First-principles data

crystal & space group & case & experiment & functional & remark & result \\
\hline
α-hafnium nitride bromide & - & two-dimensional crystal, 2-layer stack & - & HSE06@PBE & - & electron affinity 3.5 eV \\
CoNiCu & P3m1 & - & - & SevenNet-0 (machine-learned potential) & without LO-TO splitting & maximum zone-center phonon frequency (no LO-TO splitting) 225 1/cm \\
B20 iron monosilicide & - & (0 0 1) slab, 6.6 Å thick & - & DFT (PBEsol) & doubtful & surface formation energy 2.7 J/m2 \\
cubic STO & - & Va$_{Sr}$[0], supercell size: 40 atoms, reference: pure elements & - & DFT (PBE) & - & formation enthalpy 8.3 eV \\
Pb2Sn2I3Br5 & - & sheet & - & DFT (PBE) & doubtful: the cells may differ in a second way, such as a distortion that only some of them made, so their differences needn't come from the stated change & mixing energy relative to isostructural PbSnBr$_4$ and PbSnI$_4$ sheets 1.643 meV atom⁻¹ \\
Ag$_3$Ir$_3$Mo$_2$W$_4$ & Pm & Ag$_{Ir}$[0] (next to 2 Ag, 2 Ir, 4 Mo and 4 W), supercell size: 24 atoms, reference: pure elements & - & r2SCAN meta-GGA & - & formation enthalpy 2.0 eV \\
O3-sodium cobalt oxide & - & (11$\bar{2}$0) slab, 4.4 Å thick & - & MACE-MPA-0 (machine-learned potential) & - & surface formation energy 0.9 J/m2 \\
L12 Fe$_3$Ge & - & - & saturation moment per atom 1.65 μB (cubic L1_2 (ε1), 0 K) & DFT (PBE) & - & magnetization M 1.6 Bohr magnetons per atom \\
RuMnP$_2$ & Pmn2$_1$ & (1 0 0) slab, 7.4 Å thick & - & DFT (PBEsol) & doubtful & DOS within ~0.2 eV of E$_F$ 0.989 states/eV per atom \\
Hg2ZnTe3 & C2 & In substituting for Hg, 1 in 8 & - & PET-OMat-S (machine-learned potential) & - & ΔE$_{sub}$ -0.1 eV \\
CoSnO$_2$ & R$\bar{3}$m & Sb$_{Sn}$, site fraction 1/7 & - & PET-OMAD-S (machine-learned potential) & - & ΔE$_{sub}$ 0.5 eV \\
rock-salt indium(III) nitride & Fm$\bar{3}$m & H$_{i}$[0], 32-atom supercell & - & DFT (PBEsol) & - & largest atomic shift in the host crystal 0.230 Å \\
CrB-type nickel monoboride & - & (0 0 1) slab, 10.4 Å thick & - & DFT (PBE) & - & surface formation energy 2.5 J/m2 \\
stannite copper manganese tin sulfide & - & - & ordered moment 4.28 μB (for Mn, at 2 K, by neutron diffraction, on a single crystal) & DFT (PBE) & - & DOS within ~0.4 eV of E$_F$ 0.161 states/eV per atom; spin polarisation of the electronic states near the Fermi level 12.05 %; highest spin magnetic moment among all atomic sites 4.114 Bohr magnetons \\
ordered AlP$_{0.5}$Sb$_{0.5}$ & P3m1 & Va$_{Al}$[0] (next to 1 P and 3 Sb), 36-atom supercell & - & mBJ & - & theoretical widest gap in the density of states around E$_F$ 0.576 eV; theoretical energy of the lowest unoccupied state relative to the highest occupied state 0.000 eV \\
ZrTaC2 & R-3m & neutral Zr vacancy, 28-atom cell & - & DFT (PBEsol) & - & average displacement of first-nearest-neighbor atoms away from the defect site 0.053 Å; largest atomic shift in the host crystal 0.078 Å \\
NbTiSi$_4$ & F222 & (1 1 0) slab, 4.1 Å thick & - & r2SCAN meta-GGA & - & surface formation energy 2.0 J/m2 \\
Pb4HfNbTi2O12 & Amm2 & - & - & DFT (PBE) & doubtful: it includes the strain energy of another functional's geometry & formation energy from the elements -2.3 eV/atom \\
ordered Cd$_{0.5}$Zn$_{0.5}$S & P3m1 & (11$\bar{2}$0) slab, 7.9 Å thick & - & HSE06+D3(BJ) & - & electron affinity 3.5 eV \\
Hf2ZrC3 & Immm & (001) surface, 14.6 Å film & - & r2SCAN meta-GGA & doubtful: it includes the strain energy of another functional's geometry & surface formation energy 3.9 J/m2 \\
fcc platinum & - & (0 0 1) slab, 13.7 Å thick & bulk Pt (Fm-3m): band gap 0 eV (a metal, no gap) & RPBE & - & theoretical E$_{gap}$ 0.0 eV \\
AlIn$_2$PSb$_2$ & Cm & (0 1 0) slab, 6.6 Å thick & - & DFT (PBEsol) & - & surface formation energy 0.6 J/m2 \\
NbZrBSi & R3m & (11$\bar{2}$0) slab, 3.4 Å thick & - & PET-OMat-S (machine-learned potential) & - & surface formation energy 2.1 J/m2 \\
ordered Sn$_{1.5}$Ge$_{0.5}$C & P3m1 & (11$\bar{2}$0) slab, 7.6 Å thick & - & DFT (PBE) & - & theoretical E$_{gap}$ 0.3 eV \\
MoWS$_2$Se$_2$ & P3m1 & Se$_{i}$[0], supercell size: 24 atoms, reference: pure elements & - & PET-OMat-S+D3(BJ) (machine-learned potential) & - & formation enthalpy 3.2 eV \\
Ga2Al2P3As & Pmm2 & neutral Al vacancy, 32-atom cell & - & DFT (PBE) & - & average displacement of first-nearest-neighbor atoms away from the defect site -0.096 Å; largest atomic shift in the host crystal 0.216 Å \\
1T'-molybdenum ditelluride & - & - & MoTe2 (P63/mmc): volume 24.96 Å³/atom (diffraction) & PBE+D3(BJ) & - & mean atomic volume 24 Å^3/atom \\
MnFeCo2 & Imm2 & - & - & MEAM (force field) & without LO-TO splitting & maximum zone-center phonon frequency (no LO-TO splitting) 320 1/cm \\
CaSrPCl & P4/mmm & (1 1 0) slab, 12.1 Å thick & - & r2SCAN meta-GGA & - & average nearest-neighbor distance ⟨d$_{NN}$⟩ 2.879 Å; extent of the slab's atomic coordinates along the surface normal 9.424 Å; shortest interatomic contact 2.879 Å \\
Hf2ZrSnO8 & Pmmm & neutral Hf vacancy (site 2 of 2), 24-atom cell & - & r2SCAN+rVV10 & - & theoretical widest gap in the density of states around E$_F$ 1.398 eV; theoretical energy of the lowest unoccupied state relative to the highest occupied state 0.031 eV \\
Zn$_3$Hg$_2$MgO$_6$ & C2 & - & - & MACE-MPA-0+D3(BJ) (machine-learned potential) & - & isotropic shear modulus μ (Hill approximation) 25.25 GPa; polycrystalline Young's modulus (Hill) 70.32 GPa; max. Γ phonon freq. (computed cell) 502.4 1/cm; mixing enthalpy with respect to P$\bar{4}$m2 MgZnO$_2$ and P$\bar{4}$m2 HgZnO$_2$ 9.001 meV atom⁻¹; ν$_H$ 0.393; v$_L$ (polycrystal) 4.457 km/s \\
VHfO$_4$ & P2$_1$ & Va$_{O}$[0] (site 1 of 4), 24-atom supercell & - & DFT (PBEsol) & - & total spin moment m$_s$ of the cell 6 Bohr magnetons; highest spin magnetic moment among all atomic sites 1.179 Bohr magnetons \\